When tetragonal Be2Am2SiO7 in P-421m is calculated with HSE06, the calculated Eg^dir is 3.29 eV.

When triclinic C20H25NO5 in P1 is calculated with HSE06, the calculated Eg^dir is 4.87 eV and the calculated electronic band gap Eg with SOC included is 4.84 eV.

We ran HSE06 on tetragonal NaBiF4 in P4/mmm and found that its calculated Eg^dir is 6.48 eV, its calculated electronic band gap Eg with SOC included is 4.50 eV and its calculated direct gap Eg,dir with spin-orbit coupling included is 5.91 eV.

We ran HSE06 on monoclinic C2H8Br3CdN in P21/c and found that its calculated Eg^dir is 4.67 eV and its calculated electronic band gap Eg with SOC included is 4.61 eV.

We ran r2SCAN on SrMgOsO6 in P312 and found that its calculated Eg^dir is 1.61 eV and its calculated electronic band gap Eg with SOC included is 1.40 eV.

When hocartite (Ag2FeSnS4) is calculated with HSE06, the calculated Eg^dir is 1.71 eV and the calculated electronic band gap Eg with SOC included is 1.70 eV.

When monoclinic Na2DyBiS4 in P2/m is calculated with r2SCAN (remark: 4f levels left out), the calculated Eg^dir is 2.57 eV.

We ran HSE06 on monoclinic K2(H3PO4)(SeO4) in Pc and found that its calculated Eg^dir is 6.51 eV and its calculated electronic band gap Eg with SOC included is 6.41 eV.

We ran HSE06 on HgSc(CO3)2 in P-1 and found that its calculated Eg^dir is 3.76 eV, its calculated electronic band gap Eg with SOC included is 3.73 eV and its calculated direct gap Eg,dir with spin-orbit coupling included is 3.77 eV.

When C12H14CoF2N2O8 in C2/m is calculated with HSE06, the calculated Eg^dir is 3.88 eV.

When monoclinic Y2Cl3 in C2/m is calculated with HSE06, the calculated Eg^dir is 1.32 eV and the calculated electronic band gap Eg with SOC included is 1.22 eV. In experiments on it, the optical gap is 1.14 eV (at room temperature, from optical reflectance, on a pressed powder).

When triclinic C32H36Br2N4 in P-1 is calculated with r2SCAN+rVV10, the calculated Eg^dir is 1.37 eV.

We ran HSE06 on trigonal LaHfNbO6 in P-31c and found that its calculated Eg^dir is 5.39 eV, its calculated electronic band gap Eg with SOC included is 5.38 eV and its calculated direct gap Eg,dir with spin-orbit coupling included is 5.38 eV.

We ran r2SCAN+rVV10 on monoclinic KTlPu2Br8 in P2/m and found that its calculated Eg^dir is 1.08 eV and its calculated electronic band gap Eg with SOC included is 0.87 eV.

When rhombohedral Na2TlPuCl6 in R3 is calculated with HSE06, the calculated Eg^dir is 3.68 eV.

When monoclinic C12H11N3O5 in P21 is calculated with HSE06, the calculated Eg^dir is 3.22 eV and the calculated electronic band gap Eg with SOC included is 3.09 eV.